Simulation summary

| Formula | Symmetry | System | experiment | Functional | Remark | Volume [Å^3/atom] |
|---|---|---|---|---|---|---|
| USn | P6_3/mmc, no. 194 | - | - | HSE06 | - | 29.6 |
| lithium tetraselenophosphate (Li3PSe4) | Pmn2_1, no. 31 | (010)-plane biaxial strain: -1.6% | - | r2SCAN | - | 22.8 |
| arsenic (As) | R-3m, no. 166 | - | As (Cmce): volume = 22.43 Å³/atom (diffraction) | rev-vdW-DF2 | - | 27.7 |
| krypton (Kr) | Fm-3m, no. 225 | - | - | HSE06+D3 | - | 55.9 |
| rocksalt mercury(II) selenide | - | - | HgSe (F-43m): volume = 28.07 Å³/atom (diffraction) | r2SCAN | - | 23.6 |
| Pt2In | P6_3/mmc, no. 194 | - | - | PBEsol | - | 16.6 |
| aluminium monosulfide (AlS) | P6_3/mmc, no. 194 | - | - | r2SCAN+D3(BJ) | - | 21.6 |
| ordered RhSbSe0.25S0.75 | R3, no. 146 | (0001)-plane biaxial strain: -1.5% | - | SevenNet-l3i5 (machine-learned potential) | - | 19.0 |
| Li2AuBi | Cmcm, no. 63 | - | Li2AuBi (F-43m): volume = 18.38 Å³/atom (diffraction) | PET-OMat-S (machine-learned potential) | - | 21.6 |
| trigonal elemental selenium | P3_121, no. 152 | uniaxial strain ∥ [11-20]: +1.5% | unstrained Se (P3221): volume = 27.10 Å³/atom (diffraction) | MACE-MPA-0+D3(BJ) (machine-learned potential) | - | 28.8 |
| Nb5W | Cmmm, no. 65 | - | - | r2SCAN | - | 17.6 |
| Mg3PdAu5Zn3 | Imm2, no. 44 | uniaxial strain ∥ [100]: +0.5% | - | HSE06 | - | 16.4 |
| CN2OSe2 | P212121 | - | - | PET-OMat-S+D3(BJ) (machine-learned potential) | doubtful: it relaxed to a cell whose proportions differ from the given one's by over 8% | 17.9 |
| arsenious sulfide (As2S3) | P-1, no. 2 | - | volume = 24.42 Å³/atom (diffraction) | HSE06+D3 | - | 25.7 |
| Ba4NiSbO8 | Cmmm, no. 65 | - | - | PBEsol | - | 15.2 |
| Fe2PtPd2Ni2 | C2/m, no. 12 | - | - | EAM (force field) | - | 12.7 |